crystal & space group & system & functional & result & measured \\
\hline
orthorhombic SnPbO₂ & Cmc2₁ & ε_biax = +4.5% in the (001) plane & rev-vdW-DF2 & unit-cell parameter a 5.009 Å; b lattice parameter 5.372 Å; cell parameter along the c axis 11.38 Å; ρ 7.764 g/cm3; mean NN distance 2.161 Å; d_min(Pb–first shell) 2.288 Å & - \\
rhombohedral LaBi₂TiO₆ & R3 & - & GGA-PBE & formation enthalpy -2.14 eV per atom & - \\
MgZn3O4 & P3m1 & +1.6% biaxial strain in the (0001) plane & r²SCAN & computed direct gap Eg,dir 1.675 eV & Mg0.25Zn0.75O (alloy, wurtzite, P63mc): band gap 3.8 eV (film, 300 K, optical absorption) \\
orthorhombic Cs₃Cl₂Br & Immm & - & vdW-DF-cx & θD from elastic constants 127.5 K & - \\